{"formula": "TaWC₂", "sg": "P4/mmm, #123", "case": "(001) plane strained biaxially by +1.5%, remaining dimensions unchanged", "xc": "GGA-PBE", "density of electronic states g(E) within roughly 0.2 eV on either side of the Fermi level [states/eV per atom]": 0.412, "average v_F [10⁵ m/s]": 8.127}
{"formula": "HfSnO₄", "sg": "Cmmm, #65", "case": "-2.4% strain applied along the [100] axis", "xc": "HSE06@PBE", "calculated band gap E_g [eV]": 4.3}
{"formula": "Pb₃Zr₂TiO₉", "sg": "Amm2, #38", "case": "(001) in-plane biaxial strain of -0.5%", "xc": "SevenNet-l3i5+D3(BJ) (machine-learned potential)", "volume [Å³ per atom]": 14}
{"formula": "skutterudite rhodium triantimonide", "xc": "r²SCAN", "volume [Å³ per atom]": 25, "experimental value": "volume = 24.59 Å³/atom (diffraction)"}
{"formula": "Sb2Se2Te", "sg": "R-3m", "case": "+2% biaxial strain in the (0001) plane", "xc": "PBE+D3", "remark": "doubtful: the gap is so narrow that the bands may be crossed or inverted", "calculated minimum direct energy gap [eV]": 0.087}
{"formula": "Zr₄S₅Se₃", "case": "2D form", "xc": "GGA-PBEsol", "electron affinity (EA) [eV]": 5.3}
{"formula": "GaAlN₂", "sg": "Pmn2₁, #31", "case": "(001) in-plane biaxial strain of +0.8%", "xc": "GGA-PBE", "unit cell dimension a [Å]": 3.197, "unit cell dimension b [Å]": 5.539, "c-axis length [Å]": 5.117, "D_calc [g/cm^3]": 4.571, "mean NN distance [Å]": 1.924, "minimum first-shell coordination distance d_min of Ga [Å]": 1.966}
{"formula": "InB2P3", "sg": "Imm2", "xc": "revPBE", "remark": "doubtful: the gap is so narrow that the bands may be crossed or inverted", "calculated minimum direct energy gap [eV]": 0.155}
{"formula": "Ba2ZrSnO6", "sg": "Fm-3m", "case": "+1.5% uniaxial strain along [111]", "xc": "GGA-PBE", "unit cell dimension a [Å]": 8.428, "D_calc [g/cm^3]": 6.443, "mean NN distance [Å]": 2.276, "minimum first-shell coordination distance d_min of Ba [Å]": 2.961, "longest Ba–neighbour distance in the first coordination sphere [Å]": 3.002, "mean ε_trans [%]": -0.368}
{"formula": "Ge₃C", "sg": "P-4m2, #115", "xc": "PET-OMAD-S (machine-learned potential)", "volume [Å³ per atom]": 17}
{"formula": "Ga₄NAs₃", "sg": "Cmmm, #65", "case": "pressure: 8 GPa", "xc": "GGA-PBE", "volume [Å³ per atom]": 16}
{"formula": "ScAl₃O₆", "sg": "R-3, #148", "xc": "r²SCAN", "remark": "doubtful: it includes the strain energy of another functional's geometry", "total-energy difference E − E(ordered R3) [meV/atom]": 17.72}
{"formula": "indium", "sg": "Fm-3m, #225", "xc": "GGA-PBEsol", "volume [Å³ per atom]": 26, "experimental value": "In (I4/mmm): volume = 25.49 Å³/atom (diffraction)"}
{"formula": "WNb₃S₈", "sg": "P-6m2, #187", "case": "(0001) in-plane biaxial strain of +2%", "xc": "GFN1-xTB (tight binding)", "density of electronic states g(E) within roughly 0.4 eV on either side of the Fermi level [states/eV per atom]": 0.734, "energy difference ΔE with respect to the unstrained lattice [meV/atom]": 6.990, "mean in-plane stress σ_∥ (positive = tensile) [GPa]": 3.033}
{"formula": "FeGeSi", "sg": "Ima2, #46", "case": "ferromagnetic (100) sheets with alternating magnetization", "xc": "GGA-PBEsol", "volume [Å³ per atom]": 13}
{"formula": "In₅AlAs₄N₂", "sg": "Pmm2, #25", "xc": "r²SCAN", "D_calc [g/cm^3]": 5.770, "mean NN distance [Å]": 2.298, "unit cell dimension a [Å]": 3.927, "unit cell dimension b [Å]": 12.20, "c-axis length [Å]": 5.577, "avg. NN distance at the N site (4 neighbors) [Å]": 2.193}